crystal & space group & case & functional & remark & result & experiment \\
\hline
selenium diiodide & P4$_2$/mnm, No. 136 & - & MACE-MPA-0+D3(BJ) (machine-learned potential) & - & C$_{44}$ 0.69 GPa; Poisson's ratio (Voigt–Reuss–Hill average) 0.337 & - \\
C11b tungsten disilicide & - & uniaxial strain ε = -1.2% along [001] & DFT-PBE & without LO-TO splitting & highest Γ-point phonon frequency 453 cm-1 & WSi2 (I4/mmm): highest zone-centre phonon = 450 cm⁻¹ (film, Raman scattering) \\
MoSnS2Se2 & P3m1 & - & vdW-DF2 & doubtful & DOS within ~0.2 eV of E$_F$ 0.277 states/eV per atom & - \\
Al$_{3}$BiO$_{6}$ & No. 146 & - & DFT-PBEsol & - & volume 10.0 Å^3/atom & - \\